TlEuI3 (space group Cmcm) by PBE => theoretical band gap 0.7 eV
Ti3B2S2 (space group P-6m2) by PBE => theoretical band gap 0.0 eV
InVO4 (indium orthovanadate) (space group I-4) by PBE => theoretical band gap 3.1 eV
Tl2InGaTe4 (space group I-42m) by HSE06 => theoretical band gap 0.9 eV; vs experiment: Tl2InGaTe4 (alloy, I4/mcm): band gap = 0.88 eV (photocurrent spectrum)